ordered W0.5Mo0.5Se2 (space group P-6m2), (0001)-plane biaxial strain: +1.6% by PBEsol0 => theoretical band gap 1.94 eV [measured: W0.5Mo0.5Se2 (monolayer, P63/mmc): optical gap = 1.63 eV (monolayer, 12 K, photoluminescence)]
W3GaC (space group Pm-3m) by DFT (PBEsol) => theoretical band gap 0.00 eV
BaF2 (barium difluoride) (space group Fm-3m), using the SrF2 cell parameters by WC => theoretical band gap 7.52 eV [measured: unstrained BaF2 (fluorite, Fm-3m): band gap = 10.59 eV (low temperature)]
BaZrS2 (space group R-3m), under uniaxial strain of +2.25% in the [1-100] direction, other dimensions fixed by DFT (PBE) => theoretical band gap 0.00 eV
ordered TiSe1.5S0.5, atomically thin sheet by hybrid DFT (HSE06) => theoretical band gap 1.35 eV
HfSnS2Se2 (space group P3m1), (0001)-plane biaxial strain: -3% by PBEsol0 => theoretical band gap 1.69 eV
TaMoN2 (space group P-6m2), external pressure of 4 GPa by BLYP => theoretical band gap 0.00 eV
Sc2GaN3 (space group P-3m1), on the lattice of Sc2AlN3 by GW (G₀W₀@PBEsol) => theoretical band gap 1.84 eV
YSeH (space group P-6m2), -2.4% [11-20] uniaxial strain by HSE06@PBE => theoretical band gap 2.43 eV
trigonal tellurium, +3% [1-100] uniaxial strain by LDA (VWN) (remark: doubtful: the gap is so narrow that the bands may be crossed or inverted) => theoretical band gap 0.06 eV [measured: unstrained Te (hexagonal, P3121): band gap = 0.34 eV]
Al2AsBi (space group P3m1) by DFT (PBE) => theoretical band gap 0.00 eV
Sn2S3Se (space group P3m1) by GW (G₀W₀@PBEsol) => theoretical band gap 1.16 eV
Hf3S3Te2Se (space group P31m), +2% uniaxial strain along [11-20] by PBE+D3(BJ) => theoretical band gap 0.00 eV
ordered PbSnI3.5Br0.5, atomically thin sheet by hybrid DFT (HSE06) => theoretical band gap 2.82 eV
MgZn4O5 (space group I-4m2), at 2.5 GPa by SCAN => theoretical band gap 1.51 eV [measured: Zn0.8Mg0.2O (alloy, wurtzite, P63mc): optical gap = 3.75 eV (film, 300 K, nominal composition, Mg fraction 0.1725 by EDX, Tauc plot of absorption)]
MgSiN2 (space group R3m) by GW (G₀W₀@PBE) => theoretical band gap 3.16 eV [measured: MgSiN2 (wurtzite-type superstructure, orthorhombic, Pna21): band gap = 5.6 eV (powder, X-ray absorption and emission spectroscopy)]
AlB3N4 (space group P-6m2), external pressure of 2 GPa by DFT (LDA) => theoretical band gap 1.91 eV
Ga2Al3BN6 (space group Cm) by DFT (PBEsol) => theoretical band gap 3.06 eV
ordered Hf0.5Zr0.5GeO4 (space group I-4m2), -4.5% (001) biaxial strain, out-of-plane dimension fixed by PBE0@PBE => theoretical band gap 7.35 eV
HfO2 (hafnium(IV) oxide) (space group P4_2/nmc), external pressure of 3 GPa by HSE06@PBE => theoretical band gap 6.42 eV [measured: HfO2 (monoclinic, P21/c) at ambient pressure: band gap = 5.7 eV]
MoVB2 (space group I41md) by DFT (LDA) => theoretical band gap 0.00 eV
HgBi2TiO6 (space group P4mm) by hybrid DFT (HSE06) => theoretical band gap 2.97 eV
ordered AgGa0.5Al0.5S2 (space group Ama2) by DFT (LDA) => theoretical band gap 0.00 eV
L11 NiCu, (0001)-plane biaxial strain: +1% by DFT (PBEsol) => theoretical band gap 0.00 eV